Mn (R-3m), +2% biaxial strain in the (0001) plane | DFT (r2SCAN) | a-axis lattice constant 2.506 Å | cell parameter along the c axis 17.69 Å | mass density 8.533 g cm⁻³ | ⟨d<sub>NN</sub>⟩ 2.436 Å | smallest first-neighbour distance of manganese 2.436 Å | maximum distance from Mn to its first-shell neighbors 2.506 Å [experimental value: unstrained Mn (I-43m): density = 7.3 g/cm³ (near STP)]
Ga<sub>5</sub>InSe<sub>5</sub>S (Cm) | r2SCAN+D3(BJ) | a-axis lattice constant 16.25 Å | unit-cell edge length b 3.772 Å | cell parameter along the c axis 11.87 Å | mass density 4.964 g cm⁻³ | ⟨d<sub>NN</sub>⟩ 2.433 Å | lattice angle β of the conventional cell 125.1 deg
francium lithium mercury sulfide (FrLiHgS<sub>2</sub>) (I-4m2) | DFT (r2SCAN) | a-axis lattice constant 4.297 Å | cell parameter along the c axis 14.48 Å | mass density 6.143 g cm⁻³ | ⟨d<sub>NN</sub>⟩ 2.814 Å | smallest first-neighbour distance of mercury 2.581 Å | maximum distance from Hg to its first-shell neighbors 2.581 Å
zirconium titanium nickel germanide (ZrTiNi<sub>2</sub>Ge<sub>4</sub>) (P4mm) | DFT (r2SCAN) | a-axis lattice constant 3.746 Å | cell parameter along the c axis 8.734 Å | mass density 7.410 g cm⁻³ | ⟨d<sub>NN</sub>⟩ 2.537 Å
MgMoN2 (P63/mmc), -2% uniaxial strain along [0001] | DFT (r2SCAN) | a-axis lattice constant 2.919 Å | cell parameter along the c axis 10.31 Å | mass density 6.475 g cm⁻³ | ⟨d<sub>NN</sub>⟩ 2.118 Å | smallest first-neighbour distance of magnesium 2.128 Å | maximum distance from Mg to its first-shell neighbors 2.128 Å [experimental value: unstrained MgMoN2 (P63/mmc): a = 2.924 Å (powder XRD)]
calcium aluminum fluoride (Ca<sub>2</sub>AlF<sub>8</sub>) (C2/m) | DFT (r2SCAN) | a-axis lattice constant 9.399 Å | unit-cell edge length b 7.030 Å | cell parameter along the c axis 4.512 Å | mass density 3.100 g cm⁻³ | ⟨d<sub>NN</sub>⟩ 1.978 Å | lattice angle β of the conventional cell 111.4 deg
H<sub>2</sub>CdO<sub>2</sub> (Cm) | DFT (r2SCAN) | a-axis lattice constant 6.575 Å | unit-cell edge length b 10.22 Å | cell parameter along the c axis 3.428 Å | mass density 4.872 g cm⁻³ | ⟨d<sub>NN</sub>⟩ 1.229 Å | lattice angle β of the conventional cell 120.0 deg [experimental value: b = 10.223 Å (X-ray diffraction, on the paper's own axes), density = 4.908 g/cm³ (γ, monoclinic Im, powder, X-ray density)]
rhombohedral bismuth telluride, -1.2% uniaxial strain along [1-100] | r2SCAN+D3(BJ) | a-axis lattice constant 4.357 Å | cell parameter along the c axis 31.53 Å | mass density 7.637 g cm⁻³ | ⟨d<sub>NN</sub>⟩ 3.089 Å | smallest first-neighbour distance of bismuth 3.050 Å | maximum distance from Bi to its first-shell neighbors 3.252 Å [experimental value: unstrained Bi2Te3 (tetradymite, R-3m): a = 4.383, c = 30.487 Å (298 K), density = 7.7 g/cm³]
manganese aluminum silicide (Mn<sub>2</sub>AlSi) (P4/mmm) | DFT-PBEsol | a-axis lattice constant 2.878 Å | cell parameter along the c axis 5.565 Å | mass density 5.942 g cm⁻³ | ⟨d<sub>NN</sub>⟩ 2.432 Å
Mn2FeCo (Pmm2), at 4 GPa | DFT (r2SCAN) | a-axis lattice constant 2.431 Å | unit-cell edge length b 3.867 Å | cell parameter along the c axis 4.245 Å | mass density 9.351 g cm⁻³ | ⟨d<sub>NN</sub>⟩ 2.386 Å | average distance from the Co site to its 12 nearest neighbors 2.414 Å
Au<sub>6</sub>LiAg intermetallic (Cmmm), -0.75% uniaxial strain along [010] | DFT (r2SCAN) | a-axis lattice constant 5.742 Å | unit-cell edge length b 8.200 Å | cell parameter along the c axis 5.771 Å | mass density 15.85 g cm⁻³ | ⟨d<sub>NN</sub>⟩ 2.853 Å | smallest first-neighbour distance of silver 2.871 Å
Zn<sub>4</sub>MgSe<sub>3</sub>Te<sub>2</sub> (R3m), -2% biaxial strain in the (0001) plane | hybrid DFT (HSE06) | a-axis lattice constant 4.103 Å | cell parameter along the c axis 52.47 Å | mass density 5.066 g cm⁻³ | ⟨d<sub>NN</sub>⟩ 2.519 Å | smallest first-neighbour distance of tellurium 2.593 Å | maximum distance from Te to its first-shell neighbors 2.786 Å
WGe5C6 (C222), at 12 GPa | DFT (r2SCAN) | a-axis lattice constant 4.511 Å | unit-cell edge length b 13.72 Å | cell parameter along the c axis 4.527 Å | mass density 7.338 g cm⁻³ | ⟨d<sub>NN</sub>⟩ 1.959 Å | smallest first-neighbour distance of germanium 1.950 Å
GeH3Cl (Cmc21), at 4.5 GPa | HSE06+D3 | a-axis lattice constant 6.463 Å | unit-cell edge length b 5.101 Å | cell parameter along the c axis 7.706 Å | mass density 2.905 g cm⁻³ | ⟨d<sub>NN</sub>⟩ 1.645 Å | smallest first-neighbour distance of hydrogen 1.503 Å
yttrium cobalt boride (YCo<sub>3</sub>B<sub>2</sub>) (P6/mmm), at 15 GPa | DFT (r2SCAN) | a-axis lattice constant 4.907 Å | cell parameter along the c axis 2.890 Å | mass density 7.917 g cm⁻³ | ⟨d<sub>NN</sub>⟩ 2.158 Å | smallest first-neighbour distance of cobalt 2.024 Å | maximum distance from Co to its first-shell neighbors 2.024 Å [experimental value: YCo3B2 (P6/mmm) at ambient pressure: a = 5.02, c = 3.027 Å (polycrystal, X-ray diffraction)]
V2MoO8 (Cmm2), +1% uniaxial strain along [001] | DFT (r2SCAN) | a-axis lattice constant 3.637 Å | unit-cell edge length b 19.12 Å | cell parameter along the c axis 4.186 Å | mass density 3.716 g cm⁻³ | ⟨d<sub>NN</sub>⟩ 1.718 Å | smallest first-neighbour distance of vanadium 1.579 Å [experimental value: V2MoO8 (Cmm2): a = 3.62, b = 19.4, c = 4.13 Å (diffraction, on the paper's own axes)]
Mn2NiGe (P4/mmm) | DFT (r2SCAN) | a-axis lattice constant 3.797 Å | cell parameter along the c axis 3.691 Å | mass density 7.527 g cm⁻³ | ⟨d<sub>NN</sub>⟩ 2.648 Å | average bond length from Mn to its 12 closest atoms 2.660 Å
Li2S (Pnma) | DFT (r2SCAN) | a-axis lattice constant 6.291 Å | unit-cell edge length b 3.802 Å | mass density 1.766 g cm⁻³ | smallest first-neighbour distance of sulfur 2.400 Å | maximum distance from S to its first-shell neighbors 2.876 Å [experimental value: Li2S (phase not stated): density = 1.68 g/cm³ (described as amorphous)]
ordered Ge<sub>0.25</sub>Si<sub>0.75</sub> (R-3), +1% biaxial strain in the (0001) plane | DFT (r2SCAN) | a-axis lattice constant 9.603 Å | cell parameter along the c axis 5.785 Å | mass density 3.383 g cm⁻³ | ⟨d<sub>NN</sub>⟩ 2.350 Å | smallest first-neighbour distance of silicon 2.323 Å | maximum distance from Si to its first-shell neighbors 2.466 Å
ZnHgSeS (Cc) | hybrid DFT (HSE06) | a-axis lattice constant 8.232 Å | unit-cell edge length b 8.229 Å | cell parameter along the c axis 7.040 Å | mass density 6.433 g cm⁻³ | ⟨d<sub>NN</sub>⟩ 2.438 Å | lattice angle β of the conventional cell 125.3 deg
ordered Mg<sub>0.5</sub>Cd<sub>0.5</sub>S (I4<sub>1</sub>/amd) | hybrid DFT (HSE06) | a-axis lattice constant 5.332 Å | cell parameter along the c axis 10.70 Å | mass density 4.384 g cm⁻³ | ⟨d<sub>NN</sub>⟩ 2.610 Å | average bond length from S to its 6 closest atoms 2.670 Å
ordered Ba<sub>0.125</sub>Sr<sub>0.875</sub>Si<sub>2</sub> (Pm) | DFT-PBEsol | a-axis lattice constant 8.544 Å | unit-cell edge length b 6.399 Å | cell parameter along the c axis 10.98 Å | mass density 3.319 g cm⁻³ | ⟨d<sub>NN</sub>⟩ 2.673 Å | lattice angle β of the conventional cell 90.16 deg
ScO<sub>2</sub> (scandium dioxide) (C2/m) | DFT (r2SCAN) | a-axis lattice constant 6.569 Å | unit-cell edge length b 3.368 Å | cell parameter along the c axis 5.745 Å | mass density 4.042 g cm⁻³ | ⟨d<sub>NN</sub>⟩ 1.890 Å | average distance from O to the nearest atom 1.779 Å
NbW3 (P42/mmc) | DFT (r2SCAN) | a-axis lattice constant 5.120 Å | cell parameter along the c axis 5.062 Å | mass density 16.13 g cm⁻³ | ⟨d<sub>NN</sub>⟩ 2.618 Å
ZrRhPdAu intermetallic (Pmmm), +0.8% uniaxial strain along [010] | DFT (r2SCAN) | a-axis lattice constant 3.815 Å | unit-cell edge length b 4.052 Å | cell parameter along the c axis 4.224 Å | mass density 12.65 g cm⁻³ | ⟨d<sub>NN</sub>⟩ 2.783 Å | smallest first-neighbour distance of zirconium 2.783 Å
Ta<sub>3</sub>Tl intermetallic (P4/mmm), at 1.5 GPa | DFT (r2SCAN) | a-axis lattice constant 3.441 Å | cell parameter along the c axis 6.342 Å | mass density 16.52 g cm⁻³ | ⟨d<sub>NN</sub>⟩ 2.871 Å | smallest first-neighbour distance of thallium 2.978 Å | maximum distance from Tl to its first-shell neighbors 3.441 Å
La<sub>2</sub>CCl (R-3m) | DFT (r2SCAN) | a-axis lattice constant 3.867 Å | cell parameter along the c axis 21.94 Å | mass density 5.702 g cm⁻³ | ⟨d<sub>NN</sub>⟩ 2.775 Å [experimental value: a = 3.878, c = 21.691 Å (diffraction)]
In6NP2As3 (P3m1), +2% biaxial strain in the (0001) plane | DFT (r2SCAN) | a-axis lattice constant 4.231 Å | cell parameter along the c axis 20.14 Å | mass density 5.263 g cm⁻³ | ⟨d<sub>NN</sub>⟩ 2.509 Å | smallest first-neighbour distance of indium 2.162 Å | maximum distance from In to its first-shell neighbors 2.641 Å
La<sub>4</sub>TeSe<sub>3</sub>At<sub>4</sub> (Cm) | r2SCAN+D3(BJ) | a-axis lattice constant 22.79 Å | unit-cell edge length b 4.937 Å | cell parameter along the c axis 8.625 Å | mass density 6.070 g cm⁻³ | ⟨d<sub>NN</sub>⟩ 3.134 Å | lattice angle β of the conventional cell 97.17 deg
InSe3 (P1) | r2SCAN+D3(BJ) | a-axis lattice constant 4.089 Å | unit-cell edge length b 6.971 Å | cell parameter along the c axis 8.969 Å | mass density 5.028 g cm⁻³ | ⟨d<sub>NN</sub>⟩ 2.459 Å | average bond length from Se to its 2 closest atoms 2.496 Å
Na3LiSr2O4 (Cm), -1% biaxial strain in the (100) plane | DFT (r2SCAN) | a-axis lattice constant 14.11 Å | unit-cell edge length b 3.617 Å | cell parameter along the c axis 6.283 Å | mass density 3.639 g cm⁻³ | ⟨d<sub>NN</sub>⟩ 2.240 Å | smallest first-neighbour distance of oxygen 1.955 Å
In<sub>2</sub>S (indium(I) sulfide) (Cmcm), -1.5% biaxial strain in the (001) plane | DFT (r2SCAN) | a-axis lattice constant 3.896 Å | unit-cell edge length b 12.42 Å | cell parameter along the c axis 5.972 Å | mass density 6.015 g cm⁻³ | ⟨d<sub>NN</sub>⟩ 2.728 Å | smallest first-neighbour distance of sulfur 2.693 Å [experimental value: unstrained In2S (phase not stated): density = 5.87 g/cm³]